DFT results

Task: estimate the PET-OMAD-S (machine-learned potential) result for the PbCdTe2 (100) surface [#31] (4.6 Å slab).
Answer: surface formation energy 0.2 J/m^2

Task: estimate the r2SCAN+SOC result for B substituting for N (next to 4 Nb and 2 Ta) in TaNbN2 [Imm2] (5% B) (remark: doubtful).
Answer: near-Fermi-level density of states (DOS, window half-width ≈ 0.4 eV) 0.204 states/eV per atom

Q: What does optB88-vdW give for an atomically thin sheet of TaSnS4 [#10] (thickness of 2 layers)?
A: The near-Fermi-level density of states (DOS, window half-width ≈ 0.2 eV) is 0.386 states/eV per atom.

Task: estimate the DFT (PBE) result for WNbV2O8 [Pmmm].
Answer: density ρ 6.334 g/cm^3, mean nearest-neighbour distance 1.979 Å, lattice parameter along the a axis 2.920 Å, b 6.701 Å, lattice parameter c 6.787 Å and mean V–neighbor distance (6 nearest neighbors) 2.012 Å

Task: estimate the PBE+D3 result for an atomically thin sheet of ordered Sb2S1.5Se1.5 [#10] (thickness of 2 layers).
Answer: calculated energy gap 0.3 eV
Experimentally, Sb2S1.5Se1.5 (alloy, Pnma) has a band gap of 1.33 eV (nanostructure, optical absorption).

Task: estimate the PBE+D3 result for the ZnGeN2 (11-20) surface [#160] (6.4 Å slab).
Answer: calculated E_g^dir 0.859 eV
In the lab, bulk ZnGeN2 (Pna21) shows a band gap of 3.3 eV (approximate value).

Task: estimate the DFT (PBE) result for the neutral nitrogen self-interstitial (N_i) in In2AlGaN4 [#6] (32-atom supercell, elemental reference states).
Answer: energy of formation 3.2 eV

Q: What does DFT (r2SCAN) give for Bi2Sb4Te9 [#164]?
A: The calculated largest energy gap near the Fermi level is 0.388 eV and the calculated E_gap (HOMO-LUMO) is 0.388 eV.

Task: estimate the DFT (r2SCAN) result for the (11-20) surface of In5N2As3 [R3m] (4.0 Å film).
Answer: electron affinity 3.8 eV

Q: What does DFT (r2SCAN) give for the CrTiZrN3 (010) surface [#44] (4.4 Å slab)?
A: The calculated energy gap is 0.0 eV.

Q: What does DFT (PBE) give for ZrGeO4 [#31]?
A: The mean atomic volume is 19 Å^3/atom.
Experiment gives ZrGeO4 (I41/a) a volume of 10.41 Å³/atom (diffraction).

Q: What does DFT-LDA give for the δ-AuSn (10-10) surface [#194] (11.3 Å slab)?
A: The workfunction is 4.5 eV.

Q: What does DFT (PBE) give for NbMoAs4 [#12]?
A: The ΔE_f is -0.2 eV/atom.

Task: estimate the SevenNet-l3i5 (machine-learned potential) result for IrCo2Ni2Al5 [#160].
Answer: second-order elastic constant C44 42.92 GPa and ν_H 0.374

Q: What does PBE+D3(BJ) give for ordered MoS1.5Se0.5 [#10]?
A: The mean atomic volume is 18 Å^3/atom.

Task: estimate the DFT (PBEsol) result for the Ga2Ta3 (100) surface [#127] (3.4 Å slab).
Answer: surface formation energy 2.8 J/m^2

Task: estimate the DFT (PBE) result for the ordered Zr0.5Hf0.5O2 (010) surface [#11] (6.9 Å slab).
Answer: E_vac − E_VBM 6.8 eV

Task: estimate the DFT (PBE) result for the (110) surface of Ru2PtNi [P4mm] (3.8 Å film).
Answer: mean nearest-neighbour distance 2.471 Å, film thickness (nucleus to nucleus) 1.987 Å and shortest nearest-neighbor distance 2.430 Å

Q: What does DFT-LDA give for the ordered NiGe0.5Si0.5 (010) surface [#26] (11.2 Å slab)?
A: The workfunction is 4.7 eV.

Q: What does DFT (PBEsol) give for Hg3Mg3Se5S [P31m]?
A: The density ρ is 5.654 g/cm^3, the mean nearest-neighbour distance is 2.551 Å, the lattice parameter along the a axis is 7.379 Å, the lattice parameter c is 6.861 Å, the mean S–neighbor distance (4 nearest neighbors) is 2.527 Å and the mean Se–neighbor distance (4 nearest neighbors) is 2.613 Å.

Task: estimate the DFT (PBEsol) result for the (100) surface of GeSiN2O [P21] (14.4 Å film).
Answer: mean nearest-neighbour distance 1.688 Å, film thickness (nucleus to nucleus) 12.88 Å and shortest nearest-neighbor distance 1.605 Å

Task: estimate the DFT (r2SCAN) result for Al2GeSiO7 [#8].
Answer: mean atomic volume 10 Å^3/atom

Q: What does MACE-MPA-0 (machine-learned potential) give for FeCo2Ni3 [P4mm] (remark: without LO-TO splitting)?
A: The highest optical phonon frequency at Γ is 252 cm-1.

Task: estimate the MACE-MPA-0 (machine-learned potential) result for Lu3TaO7 [#20].
Answer: mean atomic volume 13 Å^3/atom

Q: What does PBE+D3(BJ) give for S substituting for Br in AuBr [P42/ncm] (under +1.2% of biaxial strain in the (001) plane, 1 in 16)?
A: The lattice parameter along the a axis is 4.256 Å, the lattice parameter c is 12.01 Å, the average distance from the dopant site to its 2 nearest neighbors is 2.270 Å and the volume change per atom is -1.145 %.

Task: estimate the PBE+D3(BJ) result for a (11-20) film of GaAl2Sb3 (about 9 Å thick ({110} on the underlying cubic axes)).
Answer: calculated E_g^dir 1.119 eV

Q: What does DFT-LDA give for the OsCoSb4 (110) surface [#10] (8.5 Å slab)?
A: The workfunction is 4.8 eV.

Task: estimate the PBE+D3 result for the 2H-SiC (11-20) surface (4.6 Å layer with hydrogen surface passivation).
Answer: calculated E_g^dir 3.682 eV
Measurements on bulk SiC (3C, F-43m) find a smallest direct gap of 6.0 eV (298 K).

Task: estimate the LAK result for Sn substituting for Bi in a sheet of BiSbS3 (1 in 4).
Answer: E_vac − E_VBM 5.7 eV

Task: estimate the DFT (r2SCAN) result for Ta2NbVO10 [#6].
Answer: ΔE_f -2.8 eV/atom

Task: estimate the PET-OMat-S (machine-learned potential) result for substitutional aluminum on the platinum site (Al_Pt) in FePtPd2Ni4 [#99] (on 1 of 4 sublattice sites).
Answer: substitution energy E_sub -1.6 eV

Q: What does DFT (PBE) give for Co substituting for Si (next to 4 Ge) in SiGe [Amm2] (under -1.2% of biaxial strain in the (100) plane ({110} on the underlying cubic axes), 1 in 16)?
A: The substitution energy E_sub is 1.4 eV.